Simulation summary

DFT (r2SCAN) gives ZnCa$_3$O in Pm-3m a lattice parameter a of 4.803 Å, a density of 3.021 g/cc and an average nearest-neighbor distance of 2.601 Å.

When C14H4Br10 (P-1) at ambient pressure is measured, the volume is 17.65 Å³/atom (273 K, diffraction). rVV10 gives C$_{14}$H$_4$Br$_{10}$ in P-1 (P = 3 GPa) an average volume per atom of 15.2 A^3/atom.

HSE12 predicts that Ga$_2$Co$_2$Y in I4/mmm has a calculated band-gap energy of 0.00 eV.

SOGGA gives Al$_3$Cu$_3$Pt in R3m an average DOS within approximately ±0.2 eV of the Fermi level of 0.340 states/eV per atom.